DFT results

With r2SCAN meta-GGA, we obtain for Ni3Mn in P4/mmm, #123 (remark: doubtful: it includes the strain energy of another functional's geometry) an E_form of -0.06 eV/atom. Calculations on Lu3GaO6 in R3, #146 with SevenNet-l3i5 (machine-learned potential) yield a modulus of rigidity (Hill average) of 65.38 GPa, an aggregate Young's modulus Y (VRH) of 172.1 GPa, an elastic stiffness coefficient c11 of 279.1 GPa, an elastic stiffness coefficient c12 of 140.4 GPa, an elastic stiffness coefficient c13 of 100.5 GPa and an elastic stiffness coefficient c33 of 199.4 GPa. Calculations on GaInP2 in Amm2, #38 with PET-OMAD-S+D3(BJ) (machine-learned potential) yield a mean atomic volume of 22.0 Å³/atom. Calculations on In2TeSe in R3m with PBE+D4 yield an elastic stiffness coefficient c44 of 10.69 GPa and a polycrystalline Poisson's ratio ν (Hill average) of 0.278. Calculations on Al2TaTi5C4 in P3m1, #156 with r2SCAN meta-GGA yield a mean atomic volume of 12.8 Å³/atom. Calculations on layered perovskite Ti3La2K2O10 (-0.8% biaxial strain in the (110) plane) with DFT (PBE) yield a strain component in the direction normal to (110) of 0.432 %. With r2SCAN meta-GGA, we obtain for Ni2ThSi2 in I4/mmm, #139 a mean atomic volume of 15.8 Å³/atom. In experiments on Ni2ThSi2 (I4/mmm), the volume is 15.87 Å³/atom (diffraction). Calculations on Ni3PdGe2Si2 in Pm, #6 (-0.75% biaxial strain in the (010) plane) with DFT-LDA yield a DOS within ~0.2 eV of EF of 0.293 states/eV per atom.